Calculations on S(B) in CrB-type NiB (1-in-12 replacement) with GGA-PBEsol yield a substitution energy of 2.8 eV.

With r2SCAN+SOC, we obtain for B substituting for C (site 4 of 6) in Ta4NbV3C8 in Pmm2 (1 in 16) a substitution energy of 0.3 eV.

Calculations on IrSbS in Pca2_1 with r2SCAN+D3(BJ) yield a mean atomic volume of 18 Å3/atom. When it is measured, the volume is 18.23 Å³/atom (diffraction).

With r2SCAN+rVV10, we obtain for Ag substituting for Mg in MgCd2HgS4 in Pm (1 in 4) a substitution energy of 4.1 eV.

With GGA-PBEsol, we obtain for AgCo2 in P-3m1 a polycrystalline shear wave velocity of 2.412 km/s and an elastic Debye temperature θ_D of 347.0 K.

Calculations on C(N)⁰ in Nb3CN2 in Immm (relative to the pure elements, supercell of 30 atoms) with PET-OMat-S (machine-learned potential) yield an E_f of 0.8 eV.

Calculations on Sn4Cu2Ni in R-3m with GGA-PBEsol yield an electronic density of states near the Fermi level (within about 0.4 eV) of 0.403 states/eV per atom.

With vdW-DF2, we obtain for Mo6Ta in R-3 an electronic density of states near the Fermi level (within about 0.4 eV) of 0.585 states/eV per atom.

Calculations on Hf substituting for Ta in TaCoSi in Pnma (1 in 8) with HSEsol yield an electronic density of states near the Fermi level (within about 0.4 eV) of 0.248 states/eV per atom.

Calculations on Al(Ge) (9-fold site) in Co2CuGe2 in P2/c (1-in-12 replacement) with r²SCAN yield an a of 3.816 Å, a length of lattice vector b of 6.641 Å, a unit cell dimension c of 4.960 Å, a mean distance between the dopant and its 9 nearest neighbours of 2.520 Å and a volume change per atom of -0.118 %.

With r2SCAN+rVV10, we obtain for Sc4TiIn5 in P4/mmm (remark: doubtful: it includes the strain energy of another functional's geometry) a ΔE_f of -0.5 eV per atom.

With HSE, we obtain for RuAl8 in I4/mmm a computed E_g of 0.0 eV.

With HSE06+D3, we obtain for a nanosheet of CrAgO3F in C2/m (2-layer) an E_vac − E_CBM of 5.6 eV.

Calculations on the Hf2MgS4 (110) surface in C2/m (10.2 Å thick layer) with GGA-PBEsol yield an electronic density of states near the Fermi level (within about 0.2 eV) of 0.296 states/eV per atom.

Calculations on the NiK2F6 (111) surface in Fm-3m (14.0 Å thick layer) with HSE yield a VBM depth below vacuum of 9.7 eV.

Calculations on Ar(i)⁰ in Mn3Nb6O11 in P-3m1 (simulation box of 40 atoms) with r²SCAN (remark: not the ground state) yield a largest displacement magnitude among host-lattice atoms of 1.767 Å.

With HSE, we obtain for the ordered AlAs0.5Sb0.5 (11-20) surface in P3m1 (4.2 Å thick layer) a mean distance to the closest neighbouring atom of 2.479 Å, a vertical distance between the film's topmost and bottommost nuclei of 2.868 Å and a minimum nearest-neighbour distance of 2.394 Å.

Calculations on TlSrO2Br in P2_1/m with HSE yield a computed E_g of 3.2 eV.

Calculations on a neutral N interstitial in Yb4As3 in I-43d (28-atom cell) with r²SCAN yield an electronic density of states near the Fermi level (within about 0.4 eV) of 0.453 states/eV per atom.

Calculations on the Sc2SbTe (110) surface in P4/mmm (11.6 Å thick layer) with GGA-PBEsol yield a computed E_g of 0.0 eV.

With SCAN+rVV10, we obtain for the monoclinic ZnAs2 (001) surface (11.7 Å thick layer) (remark: doubtful: it includes the strain energy of another functional's geometry) a surface formation energy of 0.8 J/m^2.

Calculations on Zn2PdAg3Mg2 in Fmmm with HSE (remark: doubtful: the cell and its end members may not have kept one structure) yield a mixing energy relative to MgAg2Zn and MgPd2Zn in the P4/mmm structure of 18.84 meV per atom.

Calculations on the Cu2NiCo (11-20) surface in P-6m2 (4.9 Å thick layer) with HSE (remark: doubtful: the cells may be in different spin or electronic states, so their differences needn't come from the stated change) yield a net spin moment of 0.7 μ_B/atom.

Calculations on a neutral Sc vacancy (site 2 of 3) in Sc5TiAs6 in C2/m (36-atom cell) with GGA-PBEsol yield an electronic density of states near the Fermi level (within about 0.4 eV) of 0.271 states/eV per atom.